DFT results

double perovskite strontium nickel tungstate (I4/m, #87), under uniaxial strain of -2% in the [001] direction by DFT-r2SCAN => mean atomic volume 12.2 Å³ per atom [observed: unstrained Sr2NiWO6 (I4/m): volume 12.22 Å³/atom (diffraction)]
ordered Mg0.25Hg0.75S0.625Se0.375 (P3m1, #156) by BEEF-vdW => mean atomic volume 28.1 Å³ per atom
C14H10In2Cl4O4 (P-1) by HSE06+D3(BJ) => mean atomic volume 13.0 Å³ per atom
ilmenite cadmium metastannate (R-3, #148) by DFT-PBEsol => mean atomic volume 13.1 Å³ per atom
Al12 Co1 Pt3 (P4/mmm, #123), ε_biax = -0.75% in the (001) plane by DFT-PBEsol => mean atomic volume 14.3 Å³ per atom
Ge1 Si5 Ti3 (C2, #5), under uniaxial strain of -2.25% in the [100] direction by DFT-r2SCAN => mean atomic volume 14.0 Å³ per atom
Au1 Hf4 Ni3 (Pm, #6) by BEEF-vdW => mean atomic volume 17.4 Å³ per atom
As1 Au2 Cs1 (Cmcm, #63) by DFT (LDA) => mean atomic volume 30.6 Å³ per atom
Ba1 Bi1 Hg1 Na1 (F-43m, #216), ε_biax = +1% in the (111) plane by PET-OMAD-S (machine-learned potential) => mean atomic volume 32.6 Å³ per atom
Se1 Ta2 (P4/nmm, #129), ε_biax = -1% in the (001) plane by rVV10 => mean atomic volume 19.6 Å³ per atom [observed: unstrained Se1 Ta2 (P4/nmm): volume 18.67 Å³/atom (diffraction)]
In6 S1 Te2 (C2/m, #12) by DFT-r2SCAN => mean atomic volume 29.5 Å³ per atom
Al5 Co1 Ni1 Ru3 (P4mm, #99), P = 8 GPa by DFT-r2SCAN => mean atomic volume 12.2 Å³ per atom